Compound	Space group	Case	Functional	Remark	Work function [eV]	experimental value
InPbTe2(110) surface	P4/mmm	12.6 Å thin film	GGA-PBEsol	-	4.36	-
Fe2CoNi	P4/mmm	(110) surface, 6.2 Å film	DFT-LDA	-	4.93	-
VNbO4(100) surface	I-4m2	7.7 Å thin film	GGA-PBEsol	-	4.44	-
PtSeTe(11-20) surface	P3m1	5.9 Å thin film	GGA-PBEsol	-	5.12	-
NbSiC2(11-20) surface	R3m	4.8 Å thin film	r2SCAN+rVV10	-	4.28	-
ordered W0.6Mo0.4Si2(010) surface	Fmmm	7.9 Å thin film	GGA-PBE	-	4.47	-
CuAu-type NaBi(110) surface	-	12.2 Å thin film	GGA-PBEsol	-	3.56	-
ordered Ba0.5Sr0.5	-	(010) surface slab, slab thickness ca. 13 Å, Miller indices {110} in the underlying cubic lattice, La substitution at the outermost Ba positions	GGA-PBE	-	2.69	-
CuZnO2(110) surface	Pmma	6.0 Å thin film	r2SCAN+D3(BJ)-ATM	-	4.44	-
rock-salt TiN	Fm-3m	(110) surface, 9.0 Å film	GGA-PBEsol	-	3.15	TiN (Fm-3m): work function = 4.7 eV
WSe2	-	Nb substituting for W in a sheet, 14.3% Nb	GGA-PBEsol	-	5.35	-
WMo2(0001) surface	P-3m1	13.6 Å thin film	r2SCAN meta-GGA	-	4.09	-
Sn6Ge3PbSi2	C2	(100) surface, 13.3 Å film	RPBE	-	4.28	-
MnP-type CrP(100) surface	-	10.6 Å thin film	optB88-vdW	doubtful	5.01	-
LiMoC2(11-20) surface	R-3m	4.6 Å thin film	DFT-LDA	-	5.02	-
hcp Sr(10-10) surface	-	10.9 Å thin film	GGA-PBEsol	-	2.58	Sr (phase not stated): work function = 2.59 eV (polycrystal, not well substantiated, thermionic)
CaBe2Ge2	P4/nmm	(100) surface, 6.0 Å film	PW91	-	4.19	-
TaSi2	-	(0001) surface slab, around 9 angstroms thick, outermost tantalum swapped out for tungsten	r2SCAN meta-GGA	-	4.57	-
MnFePdSi	F-43m	(110) surface, 4.1 Å film	PW91	-	4.54	-
FeOCl-type TiNI	-	2D form, 2-layer slab	DFT-LDA	doubtful: the k-mesh, or the interpolation on it, may be too coarse	5.56	-
LaNiBN(100) surface	P4/nmm	7.5 Å thin film	GGA-PBEsol	-	2.68	-
Ta2C	-	(10-10) surface slab, around 8 angstroms thick, outermost tantalum swapped out for vanadium	GGA-PBEsol	-	3.42	-
LiSc(110) surface	P4/mmm	12.5 Å thin film	WC	-	3.17	-
GaSb(100) surface	I-4m2	8.2 Å thin film	r2SCAN+D3(BJ)	doubtful	4.54	GaSb (F-43m): work function = 4 eV (single crystal, (100) face, p-type)
LaIrP(110) surface	I4_1md	7.3 Å thin film	r2SCAN meta-GGA	-	3.39	-
GeSSe	P3m1	2D form, 2-layer slab	DFT-LDA	doubtful	5.60	-
CoNi2Si6(10-10) surface	P-3m1	13.2 Å thin film	revPBE	-	4.52	-
BiNbC2	R3m	2D form, 2-layer slab	PBE+D3(BJ)	doubtful	5.70	-
TaWS4	-	2D form	r2SCAN meta-GGA	-	5.99	-
HfN	P63/mmc	(10-10) surface, 13.6 Å film	GGA-PBE	-	3.84	HfN (Fm-3m): work function = 3.7 eV
Pd(110) surface	-	9.7 Å thin film	GGA-PBE	-	4.90	work function = 5.13 eV ((110) face, Experiment quoted from Yagi et al.)
ω-Ti(11-20) surface	-	6.9 Å thin film	DFT-LDA	-	4.36	Ti (P63/mmc): work function = 4.14 eV (contact potential)